Crystal	Symmetry	Case	observed	Functional	Remark	Result
AgMg2	-	(001) surface slab, approx. thickness 10 Å, Zn instead of the outermost Mg	-	DFT-PBEsol	-	mean nearest-neighbour (NN) spacing 2.705 angstrom; thickness d from the bottommost to the topmost atom 7.907 angstrom; nearest-neighbour distance from a substitution site to the rest of the slab 2.616 angstrom
Ta2ZrC3	Immm	(001)-oriented surface, 14.5 Å thick film	-	DFT-r2SCAN	-	average DOS within approximately ±0.2 eV of the Fermi level 0.288 states/eV per atom
TiO2(B)	-	(110)-oriented surface, 10.7 Å thick film	TiO2 (P42/mnm): ionisation energy = 8 eV ((110) face)	DFT-HSE06	-	VBM depth below vacuum 8.3 eV
InNa5Se4	P2_1/m	-	-	MACE-MPA-0 (machine-learned potential)	-	modulus of rigidity (Hill average) 9.03 GPa; Young's modulus (Voigt–Reuss–Hill average) 23.62 GPa; highest phonon frequency at q = 0 for the cell used in the calculation 209.4 cm^-1; isotropic Poisson ratio (VRH) 0.309; isotropic aggregate V_P 3.122 km s⁻¹; polycrystalline transverse sound velocity 1.643 km s⁻¹
SnGeSe2	Pmc21	sheet, 1 layer	-	DFT (LDA)	-	electron band mass 0.23 m_e
3C-SiC	-	(110)-oriented surface, 13.9-Å-thick slab passivated with hydrogen	-	HSE06@PBE	-	CBM depth below vacuum 3.1 eV
Ge-II	-	-	-	DFT-PBE	-	average DOS within approximately ±0.4 eV of the Fermi level 0.424 states/eV per atom
ScSb3Se2Te4	Pm	2D form, 2L	-	DFT (LDA)	doubtful	CBM depth below vacuum 5.2 eV
Bi3SbSe2Te4	Cm	-	-	HSEsol	-	theoretical minimum direct band gap 0.532 eV
GeSSe	P3m1	sheet, 3 layers	-	PBE+D3(BJ)	-	cleaving energy 0.4 J/m^2
ZrHfO4	P-4m2	bismuth-for-zirconium substitution, 1 of 4 replaced	-	DFT-PBE	-	total magnetic moment per cell 0.999 μB; maximum spin magnetic moment on a single atom 0.167 μB
CuCo	C2/m	(100)-oriented surface, 4.1 Å thick film	-	DFT-PBE	-	workfunction 4.8 eV
Ni4WTi	C2/m	(100)-oriented surface, 7.7 Å thick film	-	DFT-PBEsol	-	E_surf 2.9 J/m^2
Cd3F2Br4	I4/mmm	(100)-oriented surface, 4.1 Å thick film	-	DFT-PBE	-	VBM depth below vacuum 6.5 eV
BiSbSe2Te	C2/m	-	-	MACE-MPA-0+D3(BJ) (machine-learned potential)	-	modulus of rigidity (Hill average) 15.86 GPa; Young's modulus (Voigt–Reuss–Hill average) 41.39 GPa; isotropic Poisson ratio (VRH) 0.305
TaZrC2	P4/mmm	(110)-oriented surface, 9.2 Å thick film	-	DFT-PBE	-	mean nearest-neighbour (NN) spacing 2.214 angstrom; z_max − z_min of the slab's atomic positions 6.950 angstrom; separation of the closest pair of atoms 2.075 angstrom
LaSi	Cmcm	(100)-oriented surface, 9.2 Å thick film	bulk LaSi (Pnma): band gap = 0 eV (metallic, no gap)	DFT-r2SCAN	-	theoretical energy gap 0.0 eV
AgCuF4	P21/c	-	-	PET-MAD-S 1.6+D3(BJ) (machine-learned potential)	-	modulus of rigidity (Hill average) 14.90 GPa; Young's modulus (Voigt–Reuss–Hill average) 38.79 GPa
AlBN2	Pmc21	Si substituting for B, 1 in 16	-	DFT-r2SCAN	-	lattice constant a 2.844 angstrom; b lattice parameter 5.016 angstrom; unit-cell parameter c 4.571 angstrom; average distance from the dopant site to its 4 nearest neighbors 1.798 angstrom; relative variation of the volume per atom 1.356 %
LiAg2	P-3m1	Cu substituting for Li, 1 in 9	-	PET-OMat-S (machine-learned potential)	-	substitution energy 0.4 eV
tellurobismuthite (Bi2Te3)	-	2D form, 1 monolayer	Bi2Te3 (R-3m): ionisation energy = 5.3 eV (photoemission threshold)	DFT-r2SCAN	-	VBM depth below vacuum 5.6 eV
WNbS2Se2	Pm	-	-	r2SCAN+rVV10	-	theoretical energy gap 0.0 eV
rock-salt LiCl	Fm-3m	(110) surface, 9.0 Å film	-	DFT-PBEsol	-	VBM depth below vacuum 6.6 eV
SbPO5	C2/c	-	-	DFT-PBE	-	avg. distance from P to its 4 NNs 1.559 angstrom
PtNiAl2	I4/mmm	Pd substituting for Pt, 1 in 8	-	DFT-r2SCAN	-	substitution energy 0.4 eV
SnSi4Ge5	Imm2	neutral silicon-on-germanium antisite (site 2 of 5), relative to the pure elements, supercell of 30 atoms	-	DFT-PBEsol	-	E_form 0.1 eV
CrAlMo4N6	R3	-	-	DFT-PBEsol	-	average DOS within approximately ±0.4 eV of the Fermi level 0.392 states/eV per atom
rock-salt HfC	-	(110)-oriented surface, 8.2 Å thick film	HfC (phase not stated): mean surface energy = 2.13 J/m² (1723 K, multiphase equilibrium)	DFT-r2SCAN	-	E_surf 3.9 J/m^2
MoW2S5Se	Cm	-	-	GLLB-SC	-	directionally averaged hole effective mass (harmonic mean) 0.757 m_e
BiSbTe3	P2/m	-	-	PBE+D3(BJ)	-	bulk modulus B 38 GPa
PtSeTe	P3m1	neutral platinum-on-tellurium antisite, relative to the pure elements, supercell of 27 atoms	-	optB88-vdW	doubtful: it includes the strain energy of another functional's geometry	E_form 0.6 eV
PdNiPt6Si8	Pm	-	-	DFT-PBE	-	formation enthalpy -0.6 eV per atom